First-principles data

* α-GaN, uniaxial [1-100] strain of -2.4%: GGA-PBEsol a 3.131 angstrom, c-axis length 5.203 angstrom, ρ_calc 6.196 g/cm³, mean NN distance 1.930 angstrom, shortest Ga–neighbor distance in the first coordination shell 1.930 angstrom, longest center-to-vertex distance in the Ga coordination polyhedron 1.949 angstrom; vs experimental value: unstrained GaN (P63mc): density = 6.15 g/cm³ (298 K); unstrained GaN (hexagonal, P63mc): a = 3.189, c = 5.182 Å (300 K)
* SrGa2 (space group P6/mmm): r²SCAN (remark: doubtful) D(E) averaged from about 0.2 eV below to about 0.2 eV above E_F 0.396 states/eV per atom, mean Fermi speed 5.730 10⁵ m/s
* ordered Hf0.6Zr0.4N (space group Immm, orthorhombic), (100) in-plane biaxial strain of -1%: r²SCAN longest center-to-vertex distance in the N coordination polyhedron 2.308 angstrom, strain component in the direction normal to (100) 0.727 %
* Cr2Dy3B2C3 (space group I4/mmm, tetragonal): GGA-PBE formation energy from the elements -0.21 eV per atom
* argutite (GeO2), (001) in-plane biaxial strain of +1.5%: GGA-PBE volume 10.0 Å³/atom; vs experimental value: unstrained GeO2 (P42/mnm): volume = 9.21 Å³/atom (diffraction)
* layered perovskite MgK2F4: PET-MAD-S 1.6 (machine-learned potential) C44 21.87 GPa, Poisson's ratio from the Hill-averaged bulk and shear moduli 0.262, longitudinal wave speed c_L in a polycrystal 5.741 km/s, polycrystalline transverse sound velocity 3.263 km/s, Debye temperature derived from elastic moduli 441.2 K
* ordered Cd0.5Mg0.5F2 (space group Cmmm, orthorhombic): GGA-PBEsol compression modulus 94 GPa
* HfCoGa5 (space group P4/mmm), +1% biaxial strain in the (001) plane: GGA-PBE D(E) averaged from about 0.2 eV below to about 0.2 eV above E_F 0.382 states/eV per atom, total energy per atom referenced to zero strain 1.842 meV atom⁻¹, half-trace of the in-plane stress tensor (compression negative) 1.849 GPa
* SbSI (space group Pnma, orthorhombic), +1.5% [010]/[100] shear strain: HSE06@PBE computed E_g^dir 2.322 eV; vs experimental value: unstrained SbSI (paraelectric, Pnma): smallest direct gap = 1.88 eV (along c, 298 K, E parallel to c, absorption edge)
* CdCs2SeSO6 (space group R3m, rhombohedral): LDA computed E_g 2.87 eV
* InGaSb2 (space group P3m1): PW91 formation energy from the elements -0.13 eV per atom
* VHfP (space group Pnma, orthorhombic): GGA-PBE a 6.590 angstrom, lattice parameter b 3.479 angstrom, c-axis length 7.853 angstrom
* ordered Si0.25Ge0.75 (space group P-4m2, tetragonal): GGA-PBEsol Debye temperature derived from elastic moduli 397.1 K
* ordered AlAs0.5Sb0.5 (space group Cm, monoclinic), Cm atomic arrangement with 44% mixed pairs: MACE-MPA-0 (machine-learned potential) volume 26.4 Å³/atom
* Al3P2As (space group C222, orthorhombic): PET-MAD-S 1.6 (machine-learned potential) formation energy from the elements -0.69 eV per atom
* Cu6Pt (space group R-3m, rhombohedral): r²SCAN a 2.616 angstrom, c-axis length 43.48 angstrom, ρ_calc 11.14 g/cm³, mean NN distance 2.528 angstrom, shortest Cu–neighbor distance in the first coordination shell 2.510 angstrom, longest center-to-vertex distance in the Cu coordination polyhedron 2.679 angstrom